Simulation summary

When CrWSi4 [C2/m] is calculated with r²SCAN, the smallest silicon–silicon separation d_min is 2.50 Å, the closest Cr–Si contact distance is 2.51 Å and the closest W–Si contact distance is 2.58 Å.

We ran HSE06 on IrLi5O5 [C2/m] and found that its calculated VBM–CBM gap is 0.00 eV.

We ran r²SCAN+U on MnCaGeO4 [Pnma] and found that its net magnetic moment μ is 0.00 μB per atom.

In experiments on I (Cmce), the band gap is 1.3 eV. We ran HSE06 on orthorhombic I [Cmce] and found that its calculated VBM–CBM gap is 1.67 eV.